Simulation summary

Task: estimate the r²SCAN result for Cs<sub>2</sub>Au<sub>2</sub>Bi (C2/c, monoclinic).
Answer: atomic volume 41 Å³ per atom

Q: What does PBE give for Hf<sub>2</sub>SnS<sub>5</sub> (P3m1, trigonal)?
A: The atomic volume is 28 Å³ per atom.

Q: What does r2SCAN+rVV10 give for NH<sub>4</sub>FeSe<sub>2</sub> (C2/m, monoclinic)?
A: The atomic volume is 14 Å³ per atom.

Q: What does rev-vdW-DF2 give for ordered Zr<sub>0.5</sub>Ti<sub>0.5</sub>Cl (P3m1, trigonal)?
A: The atomic volume is 20 Å³ per atom.

Task: estimate the r2SCAN+rVV10 result for K<sub>2</sub>Mg<sub>2</sub>(CO<sub>3</sub>)<sub>3</sub> (R32, rhombohedral).
Answer: atomic volume 11 Å³ per atom

Task: estimate the r²SCAN result for Cs<sub>2</sub>BaP<sub>2</sub>O<sub>7</sub> (C2, monoclinic).
Answer: atomic volume 19 Å³ per atom
Measurements on Cs2BaP2O7 (P21/c) find a volume of 18.54 Å³/atom (296 K, diffraction).

Task: estimate the r²SCAN result for Fe<sub>3</sub>RuSi<sub>4</sub> (R3, rhombohedral).
Answer: atomic volume 12 Å³ per atom

Task: estimate the HSE06 result for KCuZrTe<sub>3</sub> (Cmcm, orthorhombic).
Answer: atomic volume 30 Å³ per atom

Q: What does PBE give for Ta<sub>5</sub>Si<sub>2</sub>B (Fmmm, orthorhombic)?
A: The atomic volume is 15 Å³ per atom.

Q: What does PBE give for AgBaGdTe<sub>3</sub> (Cmcm, orthorhombic)?
A: The atomic volume is 33 Å³ per atom.

Task: estimate the r²SCAN result for CaIr2P2 (P3221).
Answer: atomic volume 18 Å³ per atom
As measured, it has a volume of 17.74 Å³/atom (diffraction).

Task: estimate the PBE result for LiFe<sub>6</sub>Ge<sub>4</sub> (R-3m, rhombohedral).
Answer: atomic volume 13 Å³ per atom
Experimentally, LiFe6Ge4 (R-3m) has a volume of 13.13 Å³/atom (diffraction).

Task: estimate the r²SCAN result for K<sub>2</sub>PtI<sub>4</sub> (P4/mmm, tetragonal).
Answer: atomic volume 43 Å³ per atom

Q: What does r2SCAN+rVV10 give for LaTeI (Pnma, orthorhombic)?
A: The atomic volume is 35 Å³ per atom.

Q: What does PBE give for Ce<sub>2</sub>Mn<sub>2</sub>Fe<sub>15</sub> (R-3m, rhombohedral)?
A: The atomic volume is 13 Å³ per atom.

Q: What does PBE give for Hf3InB (Pm-3m)?
A: The atomic volume is 20 Å³ per atom.